Simulation summary

[DFT (PBEsol)] V2HfTa2C5 (#71): volume = 10.4 Å³/atom
[MACE-MPA-0 (machine-learned potential)] BaSrRuO4 (I4mm): volume = 15.0 Å³/atom
[DFT (PBE)] Mg2CdZnO4 (P3m1): volume = 13.4 Å³/atom
[DFT-LDA] In6Sb3PAs2 (#156): volume = 30.2 Å³/atom
[PET-OMAD-S (machine-learned potential)] ScHf3 (#194): volume = 21.8 Å³/atom
[PET-OMat-S (machine-learned potential)] Nb2WCrN2 (#99): volume = 12.0 Å³/atom
[MACE-MPA-0 (machine-learned potential)] SnGeSi2O8 (C2): volume = 16.8 Å³/atom
[MACE-MPA-0 (machine-learned potential)] YSc2AlN4 (#160): volume = 11.5 Å³/atom
[r2SCAN meta-GGA] Ga2AlBN2P2 (#6): volume = 13.5 Å³/atom
[DFT (PBE)] NdMn6Si5Ge (#183): volume = 13.6 Å³/atom
[PET-MAD-S 1.6 (machine-learned potential)] MgTiB4 (#191): volume = 8.9 Å³/atom
[DFT (PBE)] bcc Ta: volume = 18.3 Å³/atom; vs expt.: volume = 18.01 Å³/atom (diffraction)
[PBE+D3(BJ)] NbWS4 (Cm): volume = 17.7 Å³/atom
[DFT (PBEsol)] ScInO3 (#161): volume = 12.1 Å³/atom
[DFT (PBEsol)] Sc4AlN5 (#139): volume = 10.7 Å³/atom
[r2SCAN meta-GGA] rock-salt CdO: volume = 13.2 Å³/atom; vs expt.: volume = 12.94 Å³/atom (diffraction)
[SevenNet-0 (machine-learned potential)] Pb3Se2Te (#11): volume = 31.9 Å³/atom
[PET-OMAD-S (machine-learned potential)] YInAl4N6 (#8): volume = 12.1 Å³/atom
[MACE-MPA-0 (machine-learned potential)] IrNiGeSi (#25): volume = 13.5 Å³/atom
[SevenNet-l3i5 (machine-learned potential)] LiIr (#187): volume = 13.6 Å³/atom; vs expt.: volume = 13.36 Å³/atom (diffraction)
[DFT-LDA] α-Sc: volume = 22.5 Å³/atom; vs expt.: volume = 24.97 Å³/atom (diffraction)
[SevenNet-l3i5 (machine-learned potential)] TiGeO4 (#113): volume = 10.2 Å³/atom
[r2SCAN meta-GGA] LaSc (#123): volume = 30.9 Å³/atom
[DFT (PBEsol)] CaB6 (Pm-3m): volume = 10.1 Å³/atom; vs expt.: volume = 10.17 Å³/atom (diffraction)
[PET-MAD-S 1.6 (machine-learned potential)] Li2Pd3SN8 (R-3m): volume = 10.5 Å³/atom
[MACE-MPA-0 (machine-learned potential)] kieserite-type MgH2SeO5: volume = 11.3 Å³/atom
[DFT-LDA] Bi2SSeTe (#160): volume = 28.1 Å³/atom
[PET-OMat-S (machine-learned potential)] Ca2VTaO6 (#123): volume = 12.5 Å³/atom
[MACE-MPA-0 (machine-learned potential)] KNaLa2Ti4O12 (#44): volume = 12.1 Å³/atom
[DFT (PBE)] MgO (#136): volume = 12.8 Å³/atom; vs expt.: MgO (Fm-3m): volume = 9.33 Å³/atom (diffraction)
[DFT-LDA] Ga5Al3N3Sb5 (#156): volume = 20.9 Å³/atom
[DFT (PBE)] L10 NiPt: volume = 13.4 Å³/atom